crystal & symmetry & system & method & remark & net magnetic moment [μB/atom] & lab value \\
\hline
Ti₂NbVO₈ & No. 47 & +1% isotropic strain within the (100) plane & PBE & - & 0.13 & - \\
AlInMnNi & P4/mmm & +1% biaxial strain in the (001) plane & PBE & - & 0.69 & - \\
Ba5MoCr4O15 & Amm2 & - & r2SCAN & - & 0.18 & - \\
GeMoTe₃ & - & two-dimensional structure & PBE & - & 0.51 & - \\
CoNiSi & No. 216 & with the lattice vectors of PtNiSi & PBEsol & - & 0.56 & - \\
Fe₉Pt₂Pd & No. 123 & - & revTPSS & - & 2.14 & - \\
Ba₂RuTaO₆ & No. 225 & - & PBE & - & 0.10 & - \\
MnNiAl₂ & No. 123 & - & PBEsol & - & 0.54 & Ni0.5Mn0.5Al (alloy, Pm-3m): saturation moment per atom = 0.385 μB (4 K, vibrating sample magnetometry) \\
AgCrS₂ (silver chromium disulfide) & No. 160 & magnetic ordering: ferromagnetic & AM05 & - & 0.75 & - \\
EuMn₂Zn₁₀ & No. 63 & - & PBE+U & - & 1.09 & - \\
FeAg & R-3m & +1.6% biaxial strain in the (10-10) plane & PBE & - & 1.42 & - \\
TiNbO₄ & No. 109 & - & PBE & - & 0.11 & - \\
VGa3 & Pm-3n & - & WC & not the ground state & 0.48 & - \\
Mn₃GaN (manganese gallium nitride) & No. 221 & - & HSE06 & - & 1.93 & - \\
Ni₄MnCu₃ & No. 139 & +1.5% isotropic strain within the (001) plane & PBE & - & 0.60 & - \\
Co₂AgPd & No. 10 & magnetic ordering: ferromagnetic & PBEsol & - & 0.93 & - \\
FePt (iron platinum) & No. 166 & - & r2SCAN & - & 1.65 & FePt (P4/mmm): saturation moment per atom = 1.7 μB (magnetization) \\
L11 PtCo & R-3m & - & r2SCAN & not the ground state & 0.00 & PtCo (CuAu type, P4/mmm): saturation moment per atom = 1 μB (0 K, ordered state) \\
Li5Ni2O2F5 & I4/mmm & - & r2SCAN & - & 0.00 & - \\
MnPSe₃ (manganese phosphorus triselenide) & - & two-dimensional structure & PBE & not the ground state & 0.99 & - \\
NiFe & No. 129 & +1% isotropic strain within the (110) plane & PBEsol & - & 1.54 & unstrained Fe0.5Ni0.5 (alloy, Fm-3m): saturation moment per atom = 1.69 μB (experimental value quoted from Swartzendruber et al.) \\
PdNi₇ & No. 12 & - & r2SCAN & - & 0.70 & - \\
Gd₃ReO₇ & No. 63 & - & PBE+U & - & 2.05 & - \\
RbPbFeF₅ & No. 74 & - & r2SCAN & - & 0.57 & - \\